| Crystal | Space group | Case | Theory | Remark | Result | lab value |
|---|---|---|---|---|---|---|
| hexagonal-diamond germanium | - | +1.2% biaxial strain in the (10-10) plane | DFT (r2SCAN) | - | energy difference ΔE with respect to the unstrained lattice 3.773 meV/atom; average in-plane stress (tensile positive) 1.944 GPa | - |
| lithium niobate | No. 38 | - | DFT-PBEsol | - | theoretical minimum direct band gap 3.275 eV | LiNbO3 (R3c): smallest direct gap = 4.3 eV (single crystal, 298 K, direct transition) |
| W2CrMoO12 | Imm2 | - | DFT-PBEsol | - | V/N 14 A^3/atom | - |
| silver phosphate | No. 15 | -1% biaxial strain in the (010) plane | DFT-PBE | - | V/N 14 A^3/atom | unstrained Ag3PO4 (P-43n): volume = 13.68 Å³/atom (diffraction) |
| CeHfO4 | No. 15 | - | SevenNet-0 (machine-learned potential) | - | V/N 13 A^3/atom | - |
| Ga3AlAs4 | No. 8 | -1.5% biaxial strain in the (010) plane | DFT (LDA) | - | V/N 22 A^3/atom | - |
| KAl4O6I | P6/mmm | - | MACE-MPA-0 (machine-learned potential) | without LO-TO splitting | highest Γ-point phonon frequency 1046 cm⁻¹ | - |
| rock-salt scandium antimonide | - | -2% uniaxial strain along [001] | DFT (LDA) | - | crystal density 5.907 g/cm³; average distance from each atom to its closest neighbor 2.819 angstrom; smallest first-neighbour distance of antimony 2.819 angstrom; maximum distance from Sb to its first-shell neighbors 2.883 angstrom; mean transverse normal strain 0.233 % | - |
| Sn4SiGe3 | No. 156 | -1.5% biaxial strain in the (0001) plane | LAK | - | DOS within ~0.2 eV of EF 0.093 states/eV per atom | - |
| RbMnGaF6 | Imma | - | PBE+U | - | magnetization M 0.0 μ_B/atom | - |
| Nb6SiC2N3 | Amm2 | +1.6% uniaxial strain along [001], other dimensions held | DFT-PBE | - | DOS within ~0.4 eV of EF 0.525 states/eV per atom; energy difference ΔE with respect to the unstrained lattice 2.752 meV/atom; uniaxial stress σ (positive in tension) 4.532 GPa | - |
| Sr2HfTiO6 | No. 25 | - | DFT (LDA) | doubtful: it includes the strain energy of another functional's geometry | heat of formation -3.6 eV per atom | - |
| HfSSe | - | sheet | DFT-PBE | - | mean 2D Young's modulus 77.47 N/m | - |
| berlinite aluminum phosphate | No. 152 | -2% biaxial strain in the (0001) plane | DFT (LDA) | doubtful | harmonic average of the effective mass of holes over crystal directions 3.956 m0 | - |
| rhombohedral lanthanum ferrite | - | spins ferromagnetic | DFT-PBE | - | magnetization M 0.7 μ_B/atom | LaFeO3 (orthorhombic perovskite, Pnma): saturation moment per atom = 0.0088 μB (single crystal, in a saturating field, weak ferromagnetic moment of canted antiferromagnet) |
| GaB3N2As2 | No. 25 | at 4 GPa | HSEsol | - | theoretical Eg 0.7 eV | - |